DFT results

Formula & Space group & System & Method & Remark & Longitudinal sound velocity v$_l$ (polycrystalline) [km/s] & S-wave velocity of the polycrystalline material [km/s] & Debye temperature Θ$_D$ from the average sound velocity [K] & experiment \\
\hline
PdGaSn & F-43m & - & PET-OMAD-S (machine-learned potential) & - & 3.796 & 1.561 & 195.0 & - \\
cubic CaSrAgGa & F-43m & - & PET-OMAD-S (machine-learned potential) & - & 3.367 & 1.767 & 198.2 & - \\
rhombohedral La$_2$YScO$_6$ & R3 & - & PBEsol & - & 5.839 & 2.891 & 393.2 & - \\
Ca2Mg4TeS5 & C2/m & - & r2SCAN & - & 6.292 & 3.713 & 445.2 & - \\
Y2Ir2Li & Immm & - & PBEsol & - & 3.893 & 1.964 & 244.4 & - \\
Zr3AlC & Pm-3m & - & PET-OMat-S (machine-learned potential) & - & 6.434 & 3.668 & 458.9 & - \\
triclinic Ge$_3$Se$_4$O$_2$ & P1 & - & PBEsol & - & 3.358 & 1.973 & 230.6 & - \\
cubic YPt$_4$In & F-43m & - & PET-OMat-S (machine-learned potential) & - & 3.985 & 1.960 & 247.3 & - \\
hexagonal Na$_2$SeS & P6$_3$mc & - & PBEsol & - & 3.924 & 2.182 & 253.7 & - \\
cubic Si & Ia-3 & P = 2 GPa & PBEsol & - & 8.303 & 4.850 & 616.3 & Si (Fd-3m) at ambient pressure: longitudinal speed of sound = 8.43 km/s (approximate), transverse speed of sound = 5.34 km/s; Si (Ia-3) at ambient pressure: Debye temperature = 517 K (polycrystal, calorimetric, low-temperature heat capacity) \\
alpha-Li$_2$O & - & - & PET-OMAD-S (machine-learned potential) & - & 9.098 & 5.794 & 948.1 & - \\
rhombohedral MnHfH$_6$ & R-3m & - & PBEsol & - & 4.549 & 1.800 & 328.1 & - \\
orthorhombic Sc$_2$Co$_2$MnCuGe$_4$ & C222 & - & PBEsol & - & 5.480 & 2.762 & 375.7 & - \\
monoclinic Ba$_2$Al$_3$GaSe$_8$ & Pm & - & PBEsol & - & 3.464 & 1.966 & 214.2 & - \\
monoclinic Ca$_2$SnPtO$_6$ & C2/m & - & PBEsol & - & 5.995 & 3.239 & 473.1 & - \\
cubic Y$_4$NO$_3$ & Pm-3m & - & SevenNet-0 (machine-learned potential) & - & 6.471 & 3.507 & 481.0 & - \\
monoclinic TiMoGe$_2$Si$_2$ & C2 & - & PBEsol & - & 6.810 & 4.066 & 551.4 & - \\
rhombohedral CoNi$_2$Al & R-3m & - & PBEsol & - & 6.318 & 3.351 & 498.2 & - \\
cubic K$_3$SbTe$_4$ & I-43m & - & PET-OMat-S (machine-learned potential) & - & 2.029 & 1.169 & 112.6 & - \\
cubic AgPtCu$_4$ & F-43m & - & EAM (force field) & - & 4.389 & 2.250 & 319.8 & - \\
orthorhombic LaLi$_4$In & Cmmm & - & PBEsol & - & 3.768 & 2.141 & 253.7 & - \\
monoclinic BaSr$_7$Si$_{16}$ & Pm & - & PBEsol & - & 4.548 & 2.631 & 297.2 & - \\
cubic Ba$_2$RuInO$_6$ & Fm-3m & - & MACE-MPA-0 (machine-learned potential) & not the ground state & 5.741 & 3.198 & 435.8 & - \\
WMoRh2 & Cmmm & - & PBEsol & - & 6.166 & 3.459 & 471.6 & - \\
rhombohedral NaLi$_2$Ac$_3$Sb$_3$H$_3$ & R3 & - & PBEsol & - & 3.905 & 2.356 & 280.7 & - \\
tetragonal Ta$_5$NbSi$_4$ & P4/m & - & PBEsol & - & 5.695 & 3.234 & 429.5 & - \\
cubic Li$_4$HF$_3$ & Pm-3m & - & PET-MAD-S 1.6 (machine-learned potential) & - & 7.735 & 4.844 & 794.9 & - \\
cubic LiZrRhPb & F-43m & - & PET-MAD-S 1.6 (machine-learned potential) & - & 4.109 & 1.994 & 257.0 & - \\
monoclinic Ca$_2$Ga$_3$Ge & Cm & - & PBEsol & - & 4.459 & 2.535 & 305.7 & - \\
orthorhombic Y$_6$Zn$_3$Al$_2$Ga & Immm & - & PBEsol & - & 4.865 & 2.820 & 331.5 & - \\
Pt7Pd & Fm-3m & - & EAM (force field) & - & 4.255 & 1.763 & 240.9 & - \\
monoclinic SrCdIn & C2/m & - & PBEsol & - & 3.465 & 2.023 & 219.6 & - \\